Computed values

TaNbW2C2 in Pm was studied in PBEsol, where its average DOS within approximately ±0.4 eV of the Fermi level equals 0.381 states/eV per atom.

Experimentally, unstrained CdS (F-43m) has a volume of 24.81 Å³/atom (diffraction). zinc-blende cadmium sulphide (ε_[111] = +2.4%, uniaxial) was studied in r²SCAN, where its cell volume per atom equals 25.6 Å3/atom.

As2Te5 in C2/m, #12 was studied in HSEsol+SOC, where its calculated band gap Eg equals 0.00 eV.

Al3AsGaSb3 in Pmm2, #25 (biaxially strained by +0.75% in the (100) plane) was studied in SevenNet-l3i5 (machine-learned potential), where its E_strain equals 0.868 meV atom⁻¹ and its average in-plane normal stress (+ tensile, − compressive) equals 0.644 GPa.

Within r²SCAN, IrIn6 in P4/mmm (-3% biaxial strain in the (110) plane) is found to have a lattice parameter a of 4.613 angstrom, a unit cell dimension c of 7.756 angstrom, a crystallographic density Dx of 8.888 g cm⁻³, an avg. NN distance rNN of 2.872 angstrom, a shortest Ir–X distance (X in the first shell) of 2.761 angstrom and a maximum distance from Ir to its first-shell neighbors of 2.761 angstrom.

Within PBEsol, La4Se3Sn in I4/mmm, #139 (ε_[100] = -0.8%, uniaxial) (remark: without LO-TO splitting) is found to have a highest phonon wavenumber at q = 0 (without LO–TO splitting) of 186 cm-1.

ZrPdGe in P63mc was studied in r²SCAN, where its E_f equals -0.88 eV atom⁻¹.

Within r2SCAN+SOC, Cd2Hg2MgTe5 in R3m, #160 is found to have a cell volume per atom of 34.9 Å3/atom.

LaMgNS in P4/mmm, #123 was studied in r²SCAN, where its effective mass of electrons equals 0.33 m₀.

Within r²SCAN, CuAg2C3N3S3 in Cm (+3.6% biaxial strain in the (001) plane) is found to have a maximum distance from S to its first-shell neighbors of 1.661 angstrom and an ε⊥ (normal to the (001) plane) of -1.521 %.

Within r²SCAN, FeP2 (iron diphosphide) in I4/mcm, #140 is found to have a cell volume per atom of 11.8 Å3/atom.

In the lab, ScN (Fm-3m) shows a highest zone-centre phonon of 340.7 cm⁻¹ (film, spectroscopic ellipsometry). Within r²SCAN, rock-salt ScN in Fm-3m (+4.5% uniaxial strain along [111], other dimensions held) (remark: without LO-TO splitting) is found to have a highest phonon wavenumber at q = 0 (without LO–TO splitting) of 256 cm-1.

rock-salt indium(III) arsenide in Fm-3m, #225 (ε_[110] = -3%, uniaxial) was studied in HSE06, where its lowest zone-center optical phonon frequency (negative if imaginary) equals 102.3 cm-1.

Mo3O8W in Pm-3m, #221 was studied in LDA (remark: doubtful: a missing or small moment may come from starting with too little spin, or none), where its average DOS within approximately ±0.4 eV of the Fermi level equals 0.664 states/eV per atom, its spin polarisation near the Fermi level equals -23.71 % and its maximum spin magnetic moment on a single atom equals 1.385 Bohr magnetons.

Measurements on LiNO3 (R-3c) find a highest zone-centre phonon of 1385 cm⁻¹ (single crystal, polarized Raman spectroscopy). LiNO3 (lithium nitrate) in R32, #155 was studied in vdW-DF-cx (remark: without LO-TO splitting), where its highest phonon wavenumber at q = 0 (without LO–TO splitting) equals 1310 cm-1.

beta1-Cu3Al in Fm-3m was studied in PET-OMAD-S (machine-learned potential) (remark: without LO-TO splitting), where its highest phonon wavenumber at q = 0 (without LO–TO splitting) equals 290 cm-1.

Within PBEsol, Ag2HfLiNaS4 in P-42m, #111 is found to have a Voigt–Reuss–Hill shear modulus of 11.69 GPa, a modulus of elasticity (Hill average) of 31.24 GPa, a highest zone-center phonon frequency of the computed cell of 427.7 cm-1, a formation energy referenced to the P-43m phases of NaAg3HfS4 and NaLi3HfS4 of -5.937 meV atom⁻¹, a VRH Poisson's ratio of 0.337 and a vL (polycrystal) of 3.346 km s⁻¹.

Within HSE06, La2AuAl7 in P4mm is found to have a lowest zone-center optical phonon frequency (negative if imaginary) of 60.24 cm-1.

Within MS-PBEl, MgTi5 in P-6m2, #187 is found to have a cell volume per atom of 18.2 Å3/atom.

Within HISS, CdS3Te2Zn4 in R3m, #160 (remark: without LO-TO splitting) is found to have a highest phonon wavenumber at q = 0 (without LO–TO splitting) of 343 cm-1.

Within vdW-DF3-opt1, NNbO2Pb in I4cm, #108 (remark: doubtful) is found to have an effective mass of electrons of 0.61 m₀.

Within PBEsol, Y3Sc2AlN6 in P3m1 is found to have an elastic constant C44 of 128.1 GPa, a VRH Poisson's ratio of 0.238, a vL (polycrystal) of 8.161 km s⁻¹, a shear sound speed (polycrystalline) of 4.787 km s⁻¹ and a Debye temperature ΘD from the average sound velocity of 685.5 K.

Within mBEEF, BiCuSe2 in R3m, #160 (remark: doubtful: the gap is so narrow that the bands may be crossed or inverted) is found to have a calculated min. direct gap of 0.137 eV.

Within r2SCAN+rVV10, As2SSc2Te5 in R3m, #160 is found to have an orientationally averaged effective hole mass (harmonic average) of 0.341 m₀.